Simulation summary

Task: estimate the hybrid DFT (HSE06) result for NSc3Se3 (Pnma).
Answer: V/N 20 Å^3/atom

Task: estimate the G₀W₀@PBEsol result for Fe2Pt (I41/amd).
Answer: electron lifetime at 2 eV (G0W0 on PBEsol) 1.9 fs, electron IMFP at 2 eV from PBEsol-based G0W0 0.6 nm, electron IMFP at 5 eV from PBEsol-based G0W0 1.1 nm, inelastic lifetime τ of 2 eV holes from PBEsol-based G0W0 2.6 fs, hole λ_inel (2 eV, G₀W₀ on PBEsol) 0.6 nm and IMFP of majority-spin electrons relative to minority-spin electrons at 2 eV (single-shot GW, PBEsol orbitals) 30.1

Task: estimate the hybrid DFT (HSE06) result for perovskite gadolinium orthogallate.
Answer: computed direct gap Eg^dir 5.73 eV

Task: estimate the perturbation theory (r²SCAN) result for MoSe2 (R3m).
Answer: electronic relative permittivity εel provided to AMSET 13.0

Task: estimate the DFT (r2SCAN) result for O2SbTb2 (I4/mmm).
Answer: ρ_calc 7.92 g/cm3, energy above the convex hull of competing phases -42 meV atom⁻¹ and DOS at EF 0.13 per eV per atom

Q: What does r²SCAN+rVV10 give for Bi2ORa4 (I4mm)?
A: The total magnetic moment per atom is 0.0 μB/atom.

Task: estimate the r²SCAN+rVV10 result for CoPSe (Pbca).
Answer: total magnetic moment per atom 0.0 μB/atom

Q: What does HSE06, on the structure from r²SCANh give for antiperovskite Ca3BiN (Pm-3m)?
A: The optical dielectric constant ε∞ calculated with HSE06 is 9.13.

Q: What does DFT (r2SCAN) give for thiospinel CuPt2S4 (temperature: 300)?
A: The four-phonon scattering rate of heat-carrying phonons normalized to their total rate at 300 K (Boltzmann equation, r2SCAN functional) is 8.1 % and the thermal-conductivity-weighted median phonon mean free path at 300 K from r2SCAN BTE calculations is 81.0 nm.

Q: What does DFT (r2SCAN) give for the (211) surface of CaRhIn4 (Pmma)?
A: The E_surf is 0.8 J/m2.

Task: estimate the DFT (r2SCAN) result for the (0001) surface of Hf2AuAl3 (R-3m).
Answer: E_surf 1.9 J/m2

Task: estimate the r²SCAN+rVV10 result for MgB2O4 (C2/c).
Answer: ρ_calc 3.37 g/cm3, energy above the convex hull of competing phases 21 meV atom⁻¹ and atomization energy per atom 6.43 eV per atom

Q: What does DD-r²SCANH with spin-orbit coupling give for Sr2MgGe2O7 (P-421m)?
A: The computed E_gap is 7.4 eV.

Q: What does a model fitted to full electron-phonon transport (PBEsol, on bands fitted to HSE06's) give for monoclinic gallium(III) sulfide?
A: The highest direction-averaged electron power factor (PF), modelled by a fit to full matrix elements is 3.6 μW/(cm K²).

Task: estimate the linear response in r²SCAN result for Cs6RbS (C2/c).
Answer: λe-ph 0.14

Task: estimate the Meep, on r²SCAN result for monoclinic niobium ditelluride (C2/m).
Answer: wire-grid polarization extinction ratio (PER) at 365 nm 28.5 dB and wire-grid pass-axis transmission (365 nm) 65 %

Task: estimate the Boltzmann equation in r²SCAN+rVV10 result for CuAlTe2 (I-42d).
Answer: wave-like tunneling fraction of the lattice thermal conductivity at 300 K from the Boltzmann transport equation with r2SCAN 1.00 %, lattice thermal conductivity anisotropy κ_max/κ_min at 300 K (dispersion-corrected r2SCAN) 1.03, lattice thermal conductivity along the least conductive direction at 300 K (dispersion-corrected r2SCAN) 10.71 W m⁻¹ K⁻¹, average frequency-normalised phonon broadening at 300 K from r2SCAN including dispersion interactions 0.9 % and r2SCAN BTE lattice thermal conductivity at 300 K, averaged over x, y and z 10.94 W m⁻¹ K⁻¹
Measurements on it find a thermal conductivity of 0.032 W/(cm K), or 3.2 W/(m K) (chalcopyrite).

Q: What does r²SCANh give for Ag2BeGeSe4 (I-4)?
A: The high-frequency dielectric constant ε∞ is 7.23, the lowest zone-center optical phonon frequency is 28 cm^-1 and the highest zone-centre phonon wavenumber with the longitudinal-optical (LO) correction is 486 cm^-1.

Task: estimate the r²SCAN, from the elastic constants result for GaHgSbTe (R3m).
Answer: polycrystalline longitudinal sound velocity 3.34 km/s, shear-wave speed in the polycrystal 1.82 km/s and Debye temperature θD calculated from elastic constants 189 K

Q: What does DFT (r2SCAN) give for the (140) surface of Sr2Zn3O5 (Amm2)?
A: The E_surf is 0.7 J/m2.

Q: What does HSE06, with r²SCAN's spin-orbit correction give for CdMg2O3 (P-3m1)?
A: The computed photodiode band gap is 3.64 eV.

Task: estimate the r²SCANh result for double perovskite Ca2O6ScTa.
Answer: total magnetic moment per atom 0.0 μB/atom

Task: estimate the DFT (r2SCAN) result for the (101) surface of YIr3P (I4mm).
Answer: E_surf 2.0 J/m2

Q: What does DFT (r2SCAN) give for GeSr2Zn3 (Pmm2) (wavelength: 1000, thickness: 10)?
A: The minimum principal-axis plasma energy ħω_p,min is 3.71 eV, the intermediate-to-maximum principal plasma frequency ratio is 0.99, the optical transmission window width above the lowest-energy plasmon is 0.00 eV, the spectral reflectance at 1000 nm is 53 %, the plasmonic figure of merit −ε′/ε″ at 1000 nm is 0.03 and the lightness in CIE L*a*b* colour space is 76.

Task: estimate the r²SCAN+U result for CuO4Tm2 (P21/c).
Answer: Λ50 (r2SCAN+U phonon BTE, 300 K) 39.3 nm and 4-phonon to total scattering rate ratio τ_4ph⁻¹/τ_tot⁻¹ for heat-carrying modes (phonon BTE, r2SCAN+U, 300 K) 5.3 %

Q: What does hybrid DFT (HSE06) give for AsCa2NZn (P4/mmm)?
A: The total magnetic moment per atom is 0.0 μB/atom.

Q: What does DFT (r2SCAN) give for IrTiZr (Imma)?
A: The V/N is 18 Å^3/atom.

Task: estimate the DFT (r2SCAN) result for As3SeTi2 (P4mm).
Answer: total magnetic moment per atom 0.0 μB/atom

Q: What does Boltzmann equation in r²SCAN, with Ca's mass set to 15 give for Ca5P8 (C2/m) (temperature: 300, grain: 50, mass of: Ca, mass: 15.0)?
A: The mean LTC at 300 K and 50 nm grain size from BTE calculations with the r2SCAN meta-GGA after changing one element's atomic mass is 3.96 W m⁻¹ K⁻¹.

Q: What does DFT (r2SCAN) give for lithium orthovanadate (Pmn21)?
A: The V/N is 11 Å^3/atom.
When it is measured, the volume is 10.65 Å³/atom (diffraction).

Q: What does PBEsol, with HSE06's band energies give for zinc-blende BePo (F-43m)?
A: The acoustic scattering fraction of the p-type resistivity ρac/ρ (nearest 5%) is 30 %, the hole mobility along the highest-mobility axis (full matrix elements) is 820 cm² V⁻¹ s⁻¹, the magnitude of the Seebeck coefficient at a hole concentration of 10¹⁸ cm⁻³ in that model is 340 μV K⁻¹, the hole DOS effective mass from the HSE06 band structure is 0.46 m₀ and the hole mobility weighted by the density-of-states effective mass to the power 3/2 is 260 cm² V⁻¹ s⁻¹.

Q: What does r²SCAN+rVV10 give for HfO4Sn2 (P42/mbc)?
A: The V/N is 17 Å^3/atom.